DFT results

Crystal; Symmetry; System; Method; Remark; Result; observed
BaPbTi2O6; I4mm; -; GGA-PBEsol; doubtful: it relaxed to a cell whose proportions differ from the given one's by over 8%; volume 13 Å³ per atom; -
Cu2HOI; No. 62; pressurized to 4 GPa; GGA-PBEsol; -; theoretical smallest direct gap 0.873 eV; -
14H-SiC; -; biaxial ε∥ = +3%, (10-10) plane; GGA-PBEsol; -; "hole mass (harmonic mean over directions) 0.650 m_e; mean in-plane stress, positive in tension 14.82 GPa"; unstrained SiC (6H, P63mc): hole mass = 1 m_e (single overall value)
HfSnO4; P-4m2; -; GGA-PBE; -; volume 12 Å³ per atom; -
YSc2N3; P-3m1; +2% uniaxial strain along [0001], other dimensions held; GGA-PBEsol; -; lowest optical phonon at the zone centre (negative if imaginary) 144.2 cm⁻¹; -
Sr2RuNbO6; No. 123; -; MACE-MPA-0 (machine-learned potential); -; elastic constant C44 55.49 GPa; -
CoCu; P-6m2; +2.25% biaxial strain in the (10-10) plane, other dimensions held; LDA (VWN); -; "density of states within about 0.2 eV of the Fermi level 1.147 states/eV per atom; mean Fermi velocity 2.901 10⁵ m/s; spin polarisation near the Fermi level -68.29 %; largest spin moment on one atom 1.569 μB"; -
Cu2AgAl; No. 225; -; MACE-MPA-0 (machine-learned potential); -; bulk modulus 115 GPa; -
CdSn2Se2Te; C2/c; C2 order with 56% unlike pairs; rev-vdW-DF2; -; "density of states within about 0.4 eV of the Fermi level 0.102 states/eV per atom; shear modulus (Hill average) 22.13 GPa; Young's modulus (Hill average) 56.31 GPa; highest zone-centre vibration of the computed cell 147.5 cm⁻¹; energy relative to the Imm2 order -5.973 meV/atom; Poisson's ratio (Hill average) 0.272"; -
PbTaO3; No. 221; -; GGA-PBE; -; theoretical band gap 0.0 eV; -
PtNi2Al3; No. 42; +2.4% [100] uniaxial strain, lateral dimensions fixed; GGA-PBEsol; -; "density of states within about 0.2 eV of the Fermi level 0.397 states/eV per atom; energy relative to the unstrained cell 5.856 meV/atom; uniaxial stress, positive in tension 5.758 GPa"; -
CsRbGe2Cl6; No. 6; +1.6% uniaxial strain parallel to [100]; SevenNet-0 (machine-learned potential); -; volume 36 Å³ per atom; -
LuVO4; No. 4; lattice fixed to that of LuNbO4; PW91; doubtful; hole mass (harmonic mean over directions) 2.081 m_e; -
ThCr2Si2-type BaNi2As2; -; -; GGA-PBE; -; "density 6.600 g/cm³; mean distance to the nearest neighbour 2.583 Å; lattice constant a 4.146 Å; lattice constant c 11.85 Å; mean distance from the Ni site to its 8 nearest neighbours 2.649 Å"; a = 4.144, c = 11.656 Å (single crystal, 250 K, single-crystal X-ray diffraction)
Be5Hf; No. 191; [1-100]–[0001] shear strain: +3%; MACE-MPA-0 (machine-learned potential); -; "energy relative to the unstrained cell 3.941 meV/atom; shear stress 4.146 GPa"; -
In2SeS; -; isolated sheet, ε_biax = -1.2% in plane; HSE06@PBE; -; theoretical band gap 2.7 eV; -
PbZrO3; No. 38; biaxial ε∥ = -2.4%, (001) plane; HSEsol; -; theoretical band gap 3.6 eV; -
Mg2STe; No. 160; -; PET-OMAD-S (machine-learned potential); -; "shear modulus (Hill average) 13.28 GPa; Young's modulus (Hill average) 36.06 GPa; elastic constant C11 65.14 GPa; elastic constant C12 33.85 GPa; elastic constant C13 27.19 GPa; elastic constant C33 73.59 GPa"; -
HfN; No. 194; +1.2% uniaxial strain parallel to [0001]; PW91; -; density of states within about 0.2 eV of the Fermi level 0.267 states/eV per atom; -
Ga2AlP3; P3m1; -; GGA-PBE; -; "shear modulus (Hill average) 49.58 GPa; Young's modulus (Hill average) 122.9 GPa; elastic constant C11 153.4 GPa; elastic constant C12 46.16 GPa; elastic constant C13 36.61 GPa"; -
Nb3Au; Pm-3n; -; PET-OMAD-S (machine-learned potential); -; energy of formation -0.1 eV per atom; -
α-BeCl2; Ibam; +2% biaxial strain in the (100) plane; GLLB-SC; -; theoretical band gap 10.5 eV; -
Cs2FBr; P4/mmm; on the lattice of Tl2FBr; GGA-PBEsol; -; "mean distance to the nearest neighbour 3.105 Å; mean distance from the Cs site to its 6 nearest neighbours 3.109 Å"; -
CsRbFe4As4; No. 12; spin-unpolarized; SCAN; -; theoretical band gap 0.0 eV; -
WMoS4; -; isolated sheet; HSE06@PBE; -; electron affinity 3.6 eV; -
WGeSi; No. 107; -3.6% [110] uniaxial strain, lateral dimensions fixed; GGA-PBE; -; "mean distance to the nearest neighbour 2.597 Å; shortest distance from Ge to its first shell of neighbours 2.629 Å; longest distance from Ge to its first shell of neighbours 2.705 Å"; -
Mg5ZnO6; No. 65; biaxial ε∥ = +1%, (001) plane; GGA-PBEsol; -; "longest distance from Zn to its first shell of neighbours 2.163 Å; strain normal to the (001) plane -0.685 %"; -
W3Mo; No. 10; -1.5% uniaxial strain parallel to [100]; GGA-PBEsol; -; "lattice constant a 2.696 Å; lattice constant b 4.468 Å; lattice constant c 5.240 Å; density 17.29 g/cm³; mean distance to the nearest neighbour 2.696 Å; shortest distance from W to its first shell of neighbours 2.696 Å"; -
Fe2CoNiB4; No. 6; biaxial ε∥ = -0.5%, (100) plane; MACE-MPA-0 (machine-learned potential); -; volume 8 Å³ per atom; -
rock salt CdS; No. 225; -; r²SCAN+D3(BJ); -; theoretical smallest direct gap 2.443 eV; CdS (wurtzite, P63mc): band gap = 2.5 eV
Lu3CuS3Te2; P-62m; -; GGA-PBEsol; without LO-TO splitting; top optical phonon 372 cm⁻¹; -
wurtzite AlP; No. 186; under biaxial strain of -3.6% in the (11-20) plane, other dimensions fixed; MACE-MPA-0+D3(BJ) (machine-learned potential); -; lowest optical phonon at the zone centre (negative if imaginary) 86.07 cm⁻¹; -